| compound | symmetry | theory | result | measured |
|---|---|---|---|---|
| blue gold (AuIn2) | - | r2SCANh | ΔEf -0.3 eV/atom | formation enthalpy = -18 kcal/mol (298.15 K) |
| Ba2YTaO6 | Fm-3m | r2SCAN+D3 | ΔEf -3.5 eV/atom | - |
| AuCu3-type LuPt3 | - | BEEF-vdW | atomic volume 17 Å³/atom | volume = 16.33 Å³/atom (diffraction) |
| alpha-MgH2 | P4_2/mnm | r²SCAN | cell parameter a 4.484 Å; lattice parameter c 2.997 Å | a = 4.501, c = 3.01 Å (α, rutile) |
| VOCl | Pmmn | GGA-PBE | ΔEf -1.8 eV/atom | formation enthalpy = -609 kJ/mol, or -2.1 eV/atom (orthorhombic) |
| orthorhombic ZrI3 | Pmmn | HSEsol | atomic volume 39 Å³/atom | ZrI3 (P63/mcm): volume = 37.78 Å³/atom (diffraction) |
| rhombohedral Sb2Te3 | - | HSEsol | maximum Gamma-point phonon wavenumber with the LO-TO correction 178 1/cm | - |
| willemite-type Zn2GeO4 | - | SCAN | atomic volume 13 Å³/atom | volume = 13.41 Å³/atom (diffraction) |